DFT results

Task: estimate the DFT-PBE result for BiSc<sub>2</sub>LaO<sub>6</sub> (space group #146).
Answer: electron effective mass 0.67 mₑ

Q: What does DFT-PBEsol give for AlGaNAs (space group Cm) (Cm order with 56% unlike pairs)?
A: The V/N is 16.2 Å3/atom.

Q: What does SevenNet-l3i5 (machine-learned potential) give for Ti3SiC4 (space group P-43m) (remark: without LO-TO splitting)?
A: The top zone-centre optical mode is 734 1/cm.

Task: estimate the DFT-PBEsol result for Al<sub>4</sub>In<sub>3</sub>P<sub>3</sub>As<sub>4</sub> (space group #160).
Answer: electron effective mass 0.09 mₑ

Q: What does DFT (r2SCAN) give for AgO2 (space group Fd-3m)?
A: The computed electronic band gap is 0.00 eV.

Task: estimate the DFT (r2SCAN) result for Nb<sub>3</sub>TaP<sub>4</sub> (space group #5) (under uniaxial strain of +2.25% in the [100] direction).
Answer: cell length a 4.822 angstrom, b lattice parameter 11.32 angstrom, c 4.714 angstrom, mass density 7.533 g cm⁻³, ⟨d<sub>NN</sub>⟩ 2.534 angstrom and min. Nb–1NN distance 2.534 angstrom

Q: What does B3LYP give for SnGeSeTe (space group #160)?
A: The computed electronic band gap is 0.82 eV.

Q: What does DFT (LDA) give for rhombohedral KNbO3 (space group R3m) (+2% biaxial strain in the (0001) plane, other dimensions held)?
A: The strain energy per atom is 11.38 meV/atom and the mean in-plane normal stress in the tension-positive convention is 6.875 GPa.

Q: What does DFT-PBEsol give for NiSe2 (space group Pa-3) (+1.5% biaxial strain in the (111) plane)?
A: The cell length a is 5.867 angstrom, the mass density is 7.130 g cm⁻³, the ⟨d<sub>NN</sub>⟩ is 2.419 angstrom, the min. Se–1NN distance is 2.411 angstrom, the longest Se–neighbour distance in the first coordination sphere is 2.566 angstrom and the out-of-plane strain ε<sub>⊥</sub> for the (111) orientation is -1.337 %.
As measured, unstrained NiSe2 (Pa-3) has a density of 6.7948 g/cm³ (300 K). As measured, unstrained NiSe2 (pyrite type, Pa-3) has a = 5.95 Å.

Task: estimate the DFT (r2SCAN) result for zirconium silicate (ZrSiO<sub>4</sub>) (space group #119) (keeping the ZrTiO<sub>4</sub> lattice).
Answer: computed direct band gap 3.921 eV

Q: What does rSCAN give for PbSiGe<sub>2</sub> (space group #156)?
A: The near-Fermi-level density of states (DOS, window half-width ≈ 0.2 eV) is 0.091 states/eV per atom.

Task: estimate the MS2 result for In2Ga3Sb2As3 (space group Imm2).
Answer: computed electronic band gap 0.00 eV

Task: estimate the PET-OMat-S (machine-learned potential) result for ZnHg<sub>2</sub>Cd<sub>2</sub>Se<sub>5</sub> (space group #44).
Answer: incompressibility 45 GPa

Task: estimate the DFT-PBE result for AlGa<sub>3</sub>As<sub>4</sub> (space group #25) ((100) in-plane biaxial strain of +2%) (remark: without LO-TO splitting).
Answer: top zone-centre optical mode 345 1/cm

Task: estimate the GFN1-xTB (tight binding) result for Mo<sub>2</sub>S<sub>3</sub>Se (space group #12) ((100) in-plane biaxial strain of -0.8%).
Answer: m<sub>h</sub>* (harmonic average over directions) 1.374 mₑ

Task: estimate the DFT-PBEsol result for Sc<sub>4</sub>Se<sub>3</sub>Te<sub>3</sub> (space group #5).
Answer: cell length a 11.48 angstrom, b lattice parameter 6.757 angstrom, c 6.946 angstrom, mass density 5.275 g cm⁻³, ⟨d<sub>NN</sub>⟩ 2.715 angstrom and interaxial angle β in the conventional cell 111.0 deg

Task: estimate the DFT (r2SCAN) result for LaB6 (space group Pm-3m).
Answer: near-Fermi-level density of states (DOS, window half-width ≈ 0.2 eV) 0.125 states/eV per atom, modulus of rigidity (Hill average) 140.6 GPa, E<sub>VRH</sub> 334.7 GPa, elastic constant C<sub>11</sub> 493.3 GPa, elastic constant C<sub>12</sub> 23.47 GPa and elastic constant C<sub>44</sub> 98.36 GPa
Experiment gives it a Young's modulus of 478 GPa (CaB6 type), a C11 of 453.3 GPa (single crystal, 300 K, sound velocity), a C12 of 18 GPa (single crystal, 200 K, ultrasonic) and a C44 of 90.1 GPa (single crystal, 300 K, sound velocity).

Task: estimate the PBE+D3(BJ) result for K4PbCTe (space group R3m).
Answer: mass density 2.971 g cm⁻³, ⟨d<sub>NN</sub>⟩ 2.949 angstrom, cell length a 5.468 angstrom, c 32.60 angstrom and average nearest-neighbor distance at the 7-coordinate Te site 3.433 angstrom

Task: estimate the DFT (r2SCAN) result for Ti<sub>2</sub>BiLiO<sub>6</sub> (space group #146).
Answer: V/N 11.4 Å3/atom

Task: estimate the DFT-PBE result for Al<sub>2</sub>Mo<sub>3</sub>Ti<sub>3</sub>C<sub>4</sub> (space group #164).
Answer: near-Fermi-level density of states (DOS, window half-width ≈ 0.4 eV) 0.402 states/eV per atom

Task: estimate the revTPSS result for Ti<sub>2</sub>ZrPb<sub>3</sub>O<sub>9</sub> (space group #25) (remark: doubtful: it includes the strain energy of another functional's geometry).
Answer: ΔH<sub>f</sub> -2.38 eV per atom

Q: What does EAM (force field) give for AlNi<sub>6</sub>Fe (space group #123) (remark: without LO-TO splitting)?
A: The top zone-centre optical mode is 346 1/cm.

Task: estimate the DFT-PBEsol result for K2Zn6O7 (space group P42/mnm) (remark: doubtful: the cells may differ in a second way, such as a distortion that only some of them made, so their differences needn't come from the stated change).
Answer: m<sub>h</sub>* (harmonic average over directions) 1.073 mₑ

Task: estimate the DFT-PBEsol result for yttrium phosphide (YP) (space group #225).
Answer: incompressibility 92 GPa

Task: estimate the PBEsol+D3(BJ) result for BeO (space group F-43m).
Answer: V/N 6.8 Å3/atom
As measured, BeO (P63mc) has a volume of 6.90 Å³/atom (diffraction).

Q: What does WC give for LuLiRb<sub>2</sub>Cl<sub>6</sub> (space group #166)?
A: The ΔH<sub>f</sub> is -2.24 eV per atom.

Q: What does Stillinger-Weber (force field) give for a 2D sheet of MoWSe<sub>4</sub> (+1% equibiaxial in-plane strain)?
A: The strain energy per atom is 2.919 meV/atom and the average in-plane stress σ<sub>2D</sub> (+ tensile, − compressive) is 1.424 N/m.

Q: What does DFT-PBEsol give for sodium hexafluoroantimonate (NaSbF<sub>6</sub>) (space group #225) (under uniaxial strain of +1.6% in the [110] direction)?
A: The electron effective mass is 0.91 mₑ.

Q: What does PBE+D3(BJ) give for B<sub>2</sub>NP (space group #35) (under 4 GPa)?
A: The V/N is 11.3 Å3/atom.

Q: What does MACE-MPA-0 (machine-learned potential) give for Al<sub>2</sub>AsSb (space group #216) ((001) in-plane biaxial strain of -1%)?
A: The V/N is 26.1 Å3/atom.

Task: estimate the MACE-MPA-0 (machine-learned potential) result for HgMg<sub>2</sub>O<sub>3</sub> (space group #164) (remark: without LO-TO splitting).
Answer: top zone-centre optical mode 512 1/cm

Q: What does DFT-PBE give for TlCr<sub>2</sub> (space group #139)?
A: The wavenumber of the lowest-lying optical phonon at the Brillouin zone centre (negative if imaginary) is 113.6 1/cm.